1. PuRhGa in P-62m: r2SCAN V/N 19.0 Å^3/atom
2. hexagonal Mg2Th: r2SCAN V/N 26.1 Å^3/atom [experiment: Mg2Th (Fd-3m): volume 26.23 Å³/atom (diffraction)]
3. tetragonal AuSc3C in I4/mcm: r2SCAN V/N 17.9 Å^3/atom
4. trigonal TlS2O6F2 in P-3: r²SCAN+rVV10 V/N 15.5 Å^3/atom
5. tetragonal SnGaMn in I4/mmm: r2SCAN V/N 18.9 Å^3/atom
6. trigonal SnMg2Tl3F9 in P-3m1: r2SCAN V/N 15.4 Å^3/atom
7. tetragonal PtCo2FeN in P4/mmm: r2SCAN V/N 11.1 Å^3/atom
8. hexagonal Sn6Ta6Hf in P6/mmm: r2SCAN V/N 20.7 Å^3/atom
9. orthorhombic C6H6AgClO4 in Cmcm: r²SCAN+rVV10 V/N 9.8 Å^3/atom [experiment: volume 10.44 Å³/atom (158 K, diffraction)]
10. ScMg3Rh4 in R-3m: r2SCAN V/N 15.2 Å^3/atom
11. rhombohedral In2Pd7Ca3 in R-3m: r2SCAN V/N 19.6 Å^3/atom
12. Ag5SbS4Br2 in Amm2: r2SCAN V/N 24.1 Å^3/atom
13. hexagonal YCa3 in P-6m2: r2SCAN V/N 39.9 Å^3/atom
14. C5N5S3Cl in P21/c: r²SCAN+rVV10 V/N 15.9 Å^3/atom [experiment: volume 16.60 Å³/atom (293 K, diffraction)]
15. GaNb3(PO4)6 in R3: r2SCAN V/N 14.0 Å^3/atom
16. Sc4Pt3 in R-3m: r2SCAN V/N 19.5 Å^3/atom
17. Ni7ZnSb2 in I4/mmm: r2SCAN V/N 13.7 Å^3/atom
18. cubic AlHoF6 in Fm-3m: r2SCAN V/N 15.5 Å^3/atom
19. triclinic C6H7ClN2O2 in P-1: r²SCAN+rVV10 V/N 10.2 Å^3/atom [experiment: volume 10.72 Å³/atom (170 K, diffraction)]
20. orthorhombic Ga5Cu3La2 in Ibam: r2SCAN V/N 18.6 Å^3/atom
21. tetragonal CoK5O2Te in P4/mmm: r²SCAN+rVV10 V/N 28.2 Å^3/atom
22. monoclinic Sn2MgF6 in P21/c: r2SCAN V/N 18.6 Å^3/atom
23. K4PaPu3O12 in I4/mmm: r2SCAN V/N 15.8 Å^3/atom
24. RbAgNpS3 in Cmcm: r²SCAN+rVV10 V/N 25.5 Å^3/atom
25. triclinic C18H30CoN8O10 in P-1: r²SCAN+rVV10 V/N 8.6 Å^3/atom
26. K4PuO4 in P-1: r²SCAN+rVV10 V/N 24.5 Å^3/atom
27. triclinic CdAg5Cl12 in P-1: r²SCAN+rVV10 V/N 24.1 Å^3/atom
28. monoclinic Co3Tl2F8 in C2/m: r²SCAN+U+rVV10 V/N 16.1 Å^3/atom
29. Hf4MoGe3 in I4/mcm: r2SCAN V/N 17.9 Å^3/atom
30. monoclinic W11Ta5 in Pm: r2SCAN V/N 16.4 Å^3/atom
31. rhombohedral RhY3O6 in R-3: r2SCAN V/N 13.7 Å^3/atom
32. cubic NbSBr in F-43m: r2SCAN V/N 23.0 Å^3/atom